{"compound": "zinc-blende InSb", "space_group": "F-43m", "method": "PET-MAD-S 1.6 (machine-learned potential)", "volume per atom [Å³/atom]": 35.0, "experiment": "volume 33.98 Å³/atom (diffraction)"}
{"compound": "TiZrPb2O6", "space_group": "No. 99", "method": "SevenNet-0 (machine-learned potential)", "volume per atom [Å³/atom]": 14.4}
{"compound": "Al2SbAs", "space_group": "No. 160", "method": "DFT-PBE", "volume per atom [Å³/atom]": 26.7}
{"compound": "InGaN2", "space_group": "R-3m", "method": "DFT-PBEsol", "volume per atom [Å³/atom]": 11.0}
{"compound": "thortveitite-type In2Ge2O7", "space_group": "No. 12", "method": "DFT-PBE", "volume per atom [Å³/atom]": 13.5, "experiment": "volume 12.73 Å³/atom (300 K, diffraction)"}
{"compound": "TaW6", "space_group": "Fmmm", "method": "DFT-PBEsol", "volume per atom [Å³/atom]": 15.9}
{"compound": "Ga2InAs3", "space_group": "No. 156", "method": "DFT-PBE", "volume per atom [Å³/atom]": 25.8}
{"compound": "Zn3MgCd4Se3Te5", "space_group": "No. 6", "method": "PET-OMat-S (machine-learned potential)", "volume per atom [Å³/atom]": 30.9}
{"compound": "Si2GeO6", "space_group": "No. 5", "method": "rigid-ion Morse (force field)", "volume per atom [Å³/atom]": 13.7}
{"compound": "Al2CuNiPt", "space_group": "No. 156", "method": "EAM (force field)", "volume per atom [Å³/atom]": 14.6}
{"compound": "Cr3AlCd2S8", "space_group": "No. 166", "method": "DFT-PBE", "volume per atom [Å³/atom]": 19.6}
{"compound": "CuAgS", "space_group": "No. 63", "method": "DFT-r2SCAN", "volume per atom [Å³/atom]": 18.3, "experiment": "volume 18.00 Å³/atom (diffraction)"}